First-principles data

Q: What does GGA-PBEsol give for the aluminum oxide Al₂O₃ in R3̄, rhombohedral (+2% strain applied along the [0001] axis)?
A: The volume is 9.1 Å³ per atom.
As measured, unstrained Al2O3 (R-3c) has a volume of 8.47 Å³/atom (diffraction).

Task: estimate the PET-OMAD-S (machine-learned potential) result for the tin germanide Sn₇Ge in P4̄3m, cubic ((110) plane strained biaxially by +1.5%).
Answer: volume 33.8 Å³ per atom

Q: What does r²SCAN give for Mg5Se2Te3 in Cm?
A: The volume is 30.5 Å³ per atom.

Q: What does DFT-LDA give for the copper nitride CuN₂ in Cmcm, orthorhombic (at 20 gigapascals)?
A: The volume is 7.9 Å³ per atom.

Task: estimate the PET-OMat-S (machine-learned potential) result for Pt₃PdGeSi₃ in Pm, monoclinic.
Answer: volume 15.6 Å³ per atom

Task: estimate the GGA-PBEsol result for the europium tin antimonide EuSnSb₂ in P3m1, trigonal.
Answer: volume 40.6 Å³ per atom

Task: estimate the GGA-PBEsol result for the ruthenium germanide RuGe₂ in Cmce, orthorhombic ((001) plane strained biaxially by -1%).
Answer: volume 15.9 Å³ per atom

Task: estimate the GFN1-xTB (tight binding) result for Si₂CGe in R3m, rhombohedral.
Answer: volume 16.6 Å³ per atom

Q: What does PET-OMat-S (machine-learned potential) give for Ru₆GeAs in R3̄m, rhombohedral?
A: The volume is 14.3 Å³ per atom.

Q: What does GGA-PBEsol give for the manganese oxide MnO in R3̄m, rhombohedral ((0001) plane strained biaxially by -1%)?
A: The volume is 10.3 Å³ per atom.
Experiment gives unstrained MnO (Fm-3m) a volume of 10.97 Å³/atom (diffraction).

Task: estimate the r²SCAN result for LiTaO3 in P4/mbm.
Answer: volume 11.3 Å³ per atom
When LiTaO3 (R3c) is measured, the volume is 10.57 Å³/atom (293 K, diffraction).

Q: What does rVV10 give for H₂CoO₂ in C2/m, monoclinic?
A: The volume is 8.2 Å³ per atom.

Task: estimate the MACE-MPA-0 (machine-learned potential) result for the cobalt nickel fluoride CoNiF₄ in Cmmm, orthorhombic ((001) plane strained biaxially by +1.2%).
Answer: volume 12.1 Å³ per atom

Task: estimate the PET-OMat-S (machine-learned potential) result for GaAl3As3Sb in Ima2.
Answer: volume 25.2 Å³ per atom

Q: What does DFT-LDA give for the calcium cadmium germanide CaCdGe in P6̄2m, hexagonal?
A: The volume is 21.5 Å³ per atom.

Task: estimate the GFN1-xTB (tight binding) result for 4H-SiC in P63mc (at 4 GPa).
Answer: volume 11.1 Å³ per atom
When SiC (R3m) at ambient pressure is measured, the volume is 10.36 Å³/atom (diffraction).